Simulation summary

When V$_{2}$TaNbC$_{4}$ (Pmm2) is calculated with DFT-PBEsol, the atomic volume is 9.9 Å³/atom.
When K2CdGeTe4 (I-4) is calculated with DFT-HSE06, the atomic volume is 38.8 Å³/atom.
When MgZr$_{3}$ (I4/mmm) is calculated with BEEF-vdW, the atomic volume is 22.6 Å³/atom.
When PtZn$_{3}$ (I4/mmm) is calculated with HSE03+SOC, the atomic volume is 14.3 Å³/atom.
We ran DFT-r2SCAN on c-In$_{2}$O$_{3}$ (under biaxial strain of -1.5% in the (111) plane) and found that its atomic volume is 12.9 Å³/atom. Experimentally, unstrained In2O3 (Ia-3) has a volume of 12.94 Å³/atom (diffraction).
We ran MS2 on ZnTe (F-43m) (+1.5% biaxial strain in the (111) plane) and found that its atomic volume is 28.4 Å³/atom. Experiment gives unstrained ZnTe (F-43m) a volume of 28.22 Å³/atom (diffraction).
We ran WC on Nb$_{5}$C$_{2}$N$_{3}$ (P$\bar{6}$m2) and found that its atomic volume is 11.0 Å³/atom.
When LiZrIrSi (F$\bar{4}$3m) is calculated with MS2, the atomic volume is 14.6 Å³/atom.
When Ag$_{3}$AuSn$_{2}$ (P$\bar{3}$m1) is calculated with MS0, the atomic volume is 19.4 Å³/atom.
We ran vdW-DF3-opt1 on ZrHf2Mo (P4/mmm) and found that its atomic volume is 19.8 Å³/atom.
When Zr2Ti2GeSi (P4mm) (+1% biaxial strain in the (001) plane) is calculated with LAK, the atomic volume is 18.7 Å³/atom.
We ran Stillinger-Weber (force field) on Cd$_{3}$Hg$_{2}$Se$_{5}$ (R3m) (under biaxial strain of +1% in the (10$\bar{1}$0) plane) and found that its atomic volume is 28.2 Å³/atom.
When V$_{2}$CSi (Pmn2$_{1}$) is calculated with DFT-r2SCAN, the atomic volume is 11.5 Å³/atom.
When Ga5AlAs4N2 (P3m1) is calculated with PET-OMAD-S (machine-learned potential), the atomic volume is 18.7 Å³/atom.
We ran BLYP on Cs$_{3}$PS$_{3}$ (R3m) (uniaxial strain ∥ [1$\bar{1}$00]: +1.5%) (remark: doubtful: it relaxed to a cell whose proportions differ from the given one's by over 8%) and found that its atomic volume is 40.5 Å³/atom.
When ilmenite-type CdSnO$_{3}$ (under biaxial strain of -2.4% in the (10$\bar{1}$0) plane) is calculated with DFT-r2SCAN, the atomic volume is 12.7 Å³/atom.